According to vdW-DF-C09, half-Heusler TiIrAs ((001) in-plane biaxial strain of +1%) has a strain energy per atom of 2.137 meV atom⁻¹ and an average in-plane normal stress (+ tensile, − compressive) of 2.036 GPa.
At the rVV10 level, LuSBr (Pmmn) shows an atomic volume of 28.0 Å^3/atom.
According to r²SCAN, rutile-type ZrO2 (P42/mnm) ((001) in-plane biaxial strain of +3%) has a calculated bandgap of 3.95 eV. In the lab, ZrO2 (phase not stated) shows a band gap of 5.8 eV (gate oxide).
At the r2SCAN0 level, ScNaS2 (R-3m) (in the unit cell of ScInS2) shows a calculated bandgap of 3.61 eV.
According to GGA-PBEsol, Pt2Te (P63/mmc) has a bulk resistivity × MFP, c direction of 8.451 10⁻¹⁶ Ω m².
At the r²SCAN level, Y3Zn2Ga (P4/mmm) (remark: without LO-TO splitting) shows a highest-frequency Γ mode without LO–TO splitting of 161 cm⁻¹.
At the SevenNet-0+D3(BJ) (machine-learned potential) level, InGa3S2Se4 (P1) shows an atomic volume of 24.3 Å^3/atom.
At the GGA-PBEsol level, rock salt MgSe (remark: without LO-TO splitting) shows a highest-frequency Γ mode without LO–TO splitting of 190 cm⁻¹.
At the HSE level, ScCuSe2 (P-421m) shows an atomic volume of 20.3 Å^3/atom.
According to GGA-PBEsol, Ag2GaAlS4 (I-4) (remark: doubtful) has an orientation-averaged phonon thermal conductivity at room temperature of 1.375 W m-1 K-1, a basal-plane (⊥ c) lattice thermal conductivity at room temperature of 1.503 W m-1 K-1 and an isotopically pure lattice thermal conductivity κ_pure at room temperature, averaged over x, y and z of 1.378 W m-1 K-1.
At the r²SCAN level, orthorhombic perovskite MgTiO3 (Pnma) shows an atomic volume of 9.8 Å^3/atom. In experiments on MgTiO3 (R-3), the volume is 10.25 Å³/atom (diffraction).
According to GGA-PBEsol, Mn2CoAl (F-43m) (shear strain of +4.5% between the [110] and [001] directions) (remark: doubtful; without LO-TO splitting) has a highest-frequency Γ mode without LO–TO splitting of 403 cm⁻¹.
At the HSEsol level, ZrMoNiSi3 (Amm2) (in the unit cell of ZrHfNiSi3) shows a density of electronic states g(E) within roughly 0.2 eV on either side of the Fermi level of 0.335 states/eV per atom.
At the DFT-LDA level, YZn2Al2 (I4/mmm) (remark: doubtful: it includes the strain energy of another functional's geometry) shows a formation energy of -0.45 eV atom⁻¹.
According to AM05, La3FeGe (P4mm) has a density of electronic states g(E) within roughly 0.2 eV on either side of the Fermi level of 0.510 states/eV per atom.
According to HSE, Au2Sb (Fm-3m) has a formation energy of 0.09 eV atom⁻¹.
At the HSE level, CaHgO2 (R-3m) shows a calculated minimum direct band gap of 4.314 eV.
At the r²SCAN level, Y3NiGa3Si2 (P-62m) shows an electrical resistivity at 300 K of 45.1 micro-ohm cm.
According to DFT-LDA, TiCu2Sb (P4/mmm) has an atomic volume of 14.6 Å^3/atom.
At the PET-OMat-S (machine-learned potential) level, Co2NiAl3 (C2/m) (-4.5% biaxial (001) strain at constant perpendicular cell length) (remark: without LO-TO splitting) shows a highest-frequency Γ mode without LO–TO splitting of 475 cm⁻¹.
At the r²SCAN level, CaSr4Se3S2 (Cm) shows a harmonic mean of the directional hole effective masses of 0.503 m0.
At the r²SCAN level, InGa5P4As2 (P3m1) shows a crystal density of 4.649 g/cm3, a mean nearest-neighbour distance of 2.399 Å, a cell parameter a of 3.951 Å, a cell parameter along the c axis of 19.48 Å and a Ga-site bond length averaged over the 4 nearest neighbours of 2.404 Å.
At the HSE03 level, Ta5Ru (P4/mmm) shows a density of electronic states g(E) within roughly 0.2 eV on either side of the Fermi level of 0.612 states/eV per atom.
According to SevenNet-0 (machine-learned potential), CaZnSiTe4 (I-4) has a largest normal-mode wavenumber at the simulation cell's Brillouin-zone center of 350.6 cm⁻¹.
At the r2SCAN+D3(BJ) level, ScFBrI (R3m) (remark: doubtful) shows a harmonic mean of the directional hole effective masses of 0.603 m0.
According to EAM (force field), Fe2Pd4CuPt (Cmmm) (pressure: 8 GPa) has an atomic volume of 13.0 Å^3/atom.
At the GGA-PBEsol level, NbPt3 (P4/mmm) (in the unit cell of MoPt3) shows a 300 K lattice-scattering resistivity in the basal plane of 7.049 micro-ohm cm, a phonon resistivity ρph parallel to c at room temperature of 19.43 micro-ohm cm, a λe-ph of 0.429 and a 300 K electron mean free path of 7.886 nm.
According to HSE, YSc3In2N6 (P3m1) ((10-10) in-plane biaxial strain of +4.5%) has an atomic volume of 13.0 Å^3/atom.
According to HSE, Zr3InB4 (Pmmm) (remark: without LO-TO splitting) has a highest-frequency Γ mode without LO–TO splitting of 792 cm⁻¹.
According to r²SCAN, CsTlHfF6 (P312) has a lowest zone-centre optic mode frequency (negative when imaginary) of -33.74 cm⁻¹, a mean high-frequency relative permittivity of 2.121, a directionally averaged long-wavelength refractive index of 1.456 and a refractive index difference ne − no of -0.075.
According to HSE, KLuO2 (P63/mmc) (shear strain of +4.5% between the [1-100] and [11-20] directions) has a mean nearest-neighbour distance of 2.364 Å, a minimum first-shell distance around Lu of 2.237 Å and a maximum distance from Lu to its first-shell neighbors of 2.287 Å.
At the OFR2 level, NbMoRhAl (P4mm) shows a formation energy of -0.36 eV atom⁻¹.